Simulation summary

tetragonal Al2GeS (space group I-42d, #122)
functional: r2SCANh
heat of formation: -0.52 eV/atom

trigonal PdAs2O6 (space group P-31m, #162)
functional: DFT-PBEsol
heat of formation: -1.00 eV/atom

pyrochlore Tl2Pt2O7
functional: DFT-r2SCAN
heat of formation: -0.85 eV/atom

monoclinic Li4Fe3Cr3Nb2O16 (space group Cm, #8)
functional: r2SCAN+U
heat of formation: -2.37 eV/atom

ZrTe5 (space group Cmcm)
functional: r2SCAN+D4
heat of formation: -0.58 eV/atom

K24Ag7LaF48 (space group P-1)
functional: DFT-r2SCAN
heat of formation: -2.49 eV/atom

γ-Li3PS4
functional: r2SCAN+rVV10
heat of formation: -1.08 eV/atom

KAlMo2O8 (space group P-3m1)
functional: r2SCAN+rVV10
heat of formation: -2.46 eV/atom

Sc5SiSe5 (space group C2/m)
functional: DFT-r2SCAN
heat of formation: -1.75 eV/atom

orthorhombic NaB3H8 (space group Pmmn, #59)
functional: r2SCAN+rVV10
heat of formation: -0.21 eV/atom

Th3Au4Si4 (space group Immm)
functional: DFT-r2SCAN
heat of formation: -0.75 eV/atom

tetragonal cesium rubidium selenide CsRbSe (space group P4/nmm, #129)
functional: r2SCAN+rVV10
heat of formation: -1.28 eV/atom

tetragonal Ba2Bi intermetallic (space group I4/mmm, #139)
functional: DFT-r2SCAN
heat of formation: -0.99 eV/atom

α-MoTe2, NSP calculation
functional: r2SCAN+rVV10
heat of formation: -0.31 eV/atom
measured: MoTe2 (P21/m): formation enthalpy -84 kJ/mol (powder, 298.15 K, quoted from O'Hare and Hope)

rhombohedral rubidium chromium fluoride RbCrF6 (space group R-3, #148)
functional: r2SCAN+U
heat of formation: -2.62 eV/atom

C15 CaIr2 (space group Fd-3m, #227)
functional: DFT-r2SCAN
heat of formation: -0.52 eV/atom